First-principles data

SrMg₂Ir₄Si₄ (strontium magnesium iridium silicide) (space group I4̄2m), -2% axial strain in the [100] direction; r2SCAN; volume 18 A^3/atom
SnCdSSe (space group Pmm2), 8 GPa; r²SCAN+rVV10; volume 21 A^3/atom
SrP₃ (strontium phosphide) (space group C2/m); r2SCAN; volume 22 A^3/atom
Ru-Co-Ni-Al compound RuCo₂NiAl₂ (space group P3m1), 5 GPa; LDA (remark: doubtful); volume 11 A^3/atom
SnHgCuAgS₄ (space group I4̄); r2SCAN; volume 23 A^3/atom
OsTeSe (space group P2/m); PBEsol; volume 21 A^3/atom
LaBiAl2O6 (space group P4/mmm); AM05; volume 11 A^3/atom
C₅H₅I₃Zr (space group P2₁/m), 1.5 GPa; r²SCAN+D3(BJ); volume 17 A^3/atom
Ag4Ge2S4TeSe (space group Cm), +1% biaxial strain in the (001) plane; PET-MAD-S 1.6 (machine-learned potential); volume 25 A^3/atom
CoNiZnO₄ (cobalt nickel zinc oxide) (space group Imma); PBEsol; volume 10 A^3/atom
CoPt3 (space group P4/nmm); PBEsol; volume 14 A^3/atom; vs experiment: CoPt3 (Pm-3m): volume 14.06 Å³/atom (diffraction)
chalcopyrite ZnGeP2 (space group I-42d), -1.5% biaxial strain in the (110) plane; r2SCAN; volume 19 A^3/atom; vs experiment: unstrained ZnGeP2 (I-42d): volume 20.05 Å³/atom (diffraction)
CsCaBiBr₆ (cesium calcium bismuth bromide) (space group P3̄1c); r2SCAN; volume 43 A^3/atom
PtSi4 (space group Ccce), at 7.5 GPa; PBEsol; volume 14 A^3/atom
C₄Br₂F₆Te (space group C2/c); HSE06+D3(BJ); volume 19 A^3/atom
Sr2RuAuZn6 (space group C2/m); PET-MAD-S 1.6 (machine-learned potential) (remark: doubtful); volume 22 A^3/atom
U2PdC2 (space group I4/mmm); HSE06 (remark: doubtful); volume 16 A^3/atom
PtSnSSe₃ (space group Pm); r²SCAN+rVV10; volume 23 A^3/atom
ZrSi₃S₈ (space group C2/m); SevenNet-0+D3(BJ) (machine-learned potential); volume 20 A^3/atom
SnEu₂SeTe₂ (space group Imm2); SevenNet-0 (machine-learned potential); volume 33 A^3/atom
CdHg₃Zn₃Te₇ (cadmium mercury zinc telluride) (space group R3m); r2SCAN; volume 32 A^3/atom
Fe-Ru-Zn compound Fe₂Ru₉Zn (space group P4/mmm); PET-OMat-S (machine-learned potential); volume 13 A^3/atom
MgCd3Se4 (space group C2/m), +2% uniaxial strain along [100]; CHGNet 0.3.0 (machine-learned potential); volume 24 A^3/atom
sodium aluminum fluoride (space group I4/mmm), 5 GPa; r2SCAN; volume 13 A^3/atom; vs experiment: Na3AlF6 (P21/c) at ambient pressure: volume 11.74 Å³/atom (diffraction)
Zr-Ni-Au compound ZrNi₄Au₄ (space group I4/mmm); PET-OMat-S (machine-learned potential); volume 15 A^3/atom
CuSr₂O₂ClBr (space group I4mm); r2SCAN; volume 19 A^3/atom
MgCdSe₂ (magnesium cadmium selenide) (space group P4̄m2); MS0; volume 28 A^3/atom
Si₄CSn₃ (space group Pmm2), -1% equibiaxial strain in (001); GFN1-xTB (tight binding); volume 21 A^3/atom
ScAg5 (space group C2/m), +2% biaxial strain in the (010) plane; HSE06; volume 18 A^3/atom
Ga₄Ag₃PdSrBa (space group I2₁2₁2₁), +1.5% axial strain in the [001] direction; PBEsol; volume 21 A^3/atom
Rb2CsNbO4 (space group Fmm2); MACE-MPA-0 (machine-learned potential); volume 26 A^3/atom
In3Ga2As5 (space group C2), +2.4% biaxial strain in the (100) plane; r2SCAN; volume 27 A^3/atom